DFT results

DFT (r2SCAN) gives a 2D slab of Sb2SeS2 (under an in-plane biaxial strain of +3%) a harmonic mean of the directional hole effective masses of 0.818 mₑ, a strain energy Es of 7.675 meV/atom and a mean normal membrane stress (tension positive) of 0.935 N/m. DFT (PBEsol) gives Cu4Ti2ZrHfSi8 (I4mm) a calculated Eg of 0.00 eV. PBE0 gives CrSiSe3 (R-3) a maximum spin magnetic moment on a single atom of 3.251 Bohr magnetons. SOGGA gives Bi3InAu2 (Amm2) (remark: doubtful: it includes the strain energy of another functional's geometry) a formation energy per atom of 0.04 eV per atom. hybrid DFT (HSE06) gives lanthanum monosilicate (C2/c) (-3% isotropic strain within the (001) plane) a calculated lowest direct bandgap of 5.627 eV. DFT-LDA predicts that carbon diselenide (P42/mnm) (at 4.5 GPa) has a calculated lowest direct bandgap of 1.355 eV. DFT (PBEsol) predicts that Au2GeO3 (Imm2) has a formation energy per atom of -0.50 eV per atom. DFT-LDA predicts that C5H5ClIP (P21/m) has a calculated Eg of 2.94 eV. DFT (r2SCAN) gives CoIrTi4 (P4/mmm) (applied [100]–[001] shear of +2.4%) a calculated Eg of 0.00 eV. r2SCAN-L predicts that Ru3Ti5 (P4/mmm) has a calculated Eg of 0.00 eV. DFT (PBEsol) predicts that Ba4SbAsBr2 (I-4m2) has a mean atomic volume of 38.8 A^3/atom. DFT-LDA predicts that AuPd (Pm-3m) has a calculated Eg of 0.00 eV. DFT (PBEsol) predicts that aluminium (Fm-3m) has a compression modulus of 83 GPa. Experimentally, Al (Fm-3m) has a bulk modulus of 75 GPa (adiabatic). r2SCAN+rVV10+SOC gives C4H12F4O2S2Pb2 (P-1) (at 4.5 GPa) a calculated lowest direct bandgap of 3.911 eV. DFT (PBEsol) gives AlGaPAs (Pmm2) (-3% isotropic strain within the (001) plane) a lattice constant a of 3.814 angstrom, a lattice constant b of 3.817 angstrom, a unit-cell edge length c of 5.716 angstrom, a volumetric mass density of 4.043 g/cm³, an average nearest-neighbor distance ⟨dNN⟩ of 2.367 angstrom and a minimum distance from As to its nearest neighbors of 2.411 angstrom. DFT (r2SCAN) gives Al5Ga3N7P (P3m1) a mean atomic volume of 11.7 A^3/atom. DFT (r2SCAN) predicts that Mo2VSiN2 (P4mm) has a volumetric mass density of 7.325 g/cm³, an average nearest-neighbor distance ⟨dNN⟩ of 2.167 angstrom, a lattice constant a of 2.881 angstrom, a unit-cell edge length c of 8.165 angstrom and an average distance from the V site to the atoms in its nearest-neighbour shell of 2.033 angstrom. DFT (PBEsol) gives Pb4SeSTe2 (I-4) a calculated Eg of 0.40 eV. DFT (PBEsol) gives Ni2LaCaSi4 (Amm2) a Debye temperature ΘD from the average sound velocity of 460.4 K. BEEF-vdW gives Ti3Sb (Cmcm) a calculated Eg of 0.00 eV. In the lab, Ti3Sb (Pm-3n) shows a band gap of 0 eV (a metal, no gap). r2SCAN+rVV10 predicts that Pd3Ni3V2 (Fmmm) has a formation energy per atom of -0.15 eV per atom. MACE-MPA-0 (machine-learned potential) gives EuCsTe2 (P63/mmc) a mean atomic volume of 43.6 A^3/atom. evGW@r2SCAN predicts that Cs3SF (Pm-3m) has an extinction coefficient at 589 nm of 0.000. SCAN+rVV10 predicts that Nb3Sr2O8 (C2/m) (remark: doubtful: a missing or small moment may come from starting with too little spin, or none) has a DOS within ~0.4 eV of EF of 0.303 states/eV per atom.